crystal	symmetry	system	theory	result	experimental value
Hg$_2$Fr	Imma	-	r²SCAN	volume 40.4 Å³/atom	-
PrNi2Ge2	#139	-	r²SCAN	density 7.94 g/cm³; energy above competing phases -47 meV/atom; states at Fermi level 0.69 per eV per atom	-
ditantalum pentoxide (Ta$_2$O$_5$)	Pmmn	-	r²SCAN	density 7.59 g/cm³; energy above competing phases 14 meV/atom; cohesive energy 7.38 eV/atom	Ta2O5 (phase not stated): density 8.2 g/cm³ (given as specific gravity); Ta2O5 (rhombic): cohesive energy 7.1745 eV per atom (0 K)
Li10Ni2Mn3O15	C2/m	-	r2SCAN+U	energy of formation -1.96 eV/atom	-
InTe	P63/mmc	-	r²SCAN	mean electron mass 0.27 m_e	InTe (tetragonal, I4/mcm): electron mass 0.09 m_e
cesium trichlorochromate(II) (CsCrCl$_3$)	I4/mcm	-	HSE06+D3	volume 26.0 Å³/atom	CsCrCl3 (P63mc): volume 28.38 Å³/atom (diffraction)
AlLiP$_2$S$_6$	P$\bar{3}$1c	-	r2SCAN+rVV10	volume 19.6 Å³/atom	-
K$_2$SiTe$_3$	P$\bar{1}$	-	r²SCAN	net moment 0.00 μB/atom	-
Be$_4$BaO$_5$	Fmm2	-	r²SCAN	density 3.71 g/cm³; cohesive energy 6.03 eV/atom	-
samarium orthotantalate (SmTaO$_4$)	P2/c	-	r²SCAN	energy of formation -3.54 eV/atom	-
RaTiN2	#129	temperature: 300	Boltzmann equation in PBEsol	mean lattice thermal conductivity at 300 K by the Boltzmann equation in PBEsol 7.19 W/(m K)	-
PdLaSb	P6$_3$mc	-	PBEsol	energy of formation -1.14 eV/atom	-
Co$_3$YO$_6$	C2/m	-	r²SCAN	calculated band gap 1.87 eV	-
CdLi$_4$P$_2$	P3m1	-	r2SCAN+rVV10	volume 16.6 Å³/atom	-
MnMgSeS	Pna2$_1$	-	r²SCAN	density-of-states mass of the electrons 2.95 mₑ; electron mass in the lightest direction 1.57 mₑ; electron mass in the heaviest direction 3.05 mₑ; electrons' distance to the next band at their edge 0.10 eV; density-of-states mass of the holes 1.72 mₑ; hole mass in the lightest direction 0.86 mₑ	-
Li$_3$ClF$_6$	C2/m	-	HSE06	volume 10.7 Å³/atom	-
BaCN2	Pnma	-	r2SCAN+rVV10	calculated band gap 3.59 eV	-
C4H7N5	Cm	-	HSE06+D3	energy of formation -0.17 eV/atom	-
TaRbB$_2$O$_6$	Cm	-	r²SCAN	shear modulus 29 GPa; Young's modulus 78 GPa	-
SnMgLi$_2$Te$_4$	I$\bar{4}$	-	r2SCAN+rVV10	energy of formation -0.77 eV/atom	-
InPtNiSb	P3m1	-	r²SCAN	energy of formation -0.42 eV/atom	-
Ti2AsPo2	R-3m	-	phonons alone in r2SCAN, at 300 K	mean free path of electrons at 300 K in r2SCAN 4.2 nm	-
zinc-blende GaAs	F-43m	-	HSE06, on the structure from r2SCAN+rVV10, of the electrons alone, at long wavelengths	birefringence in HSE06 0.000; refractive index in HSE06 3.272	refractive index 3.27 (infrared)
zincospiroffite (Zn$_2$Te$_3$O$_8$)	-	-	HSE06	energy of formation -1.17 eV/atom	formation enthalpy -1722 kJ/mol (powder, 298.15 K, acid-solution calorimetry in 5 N HCl)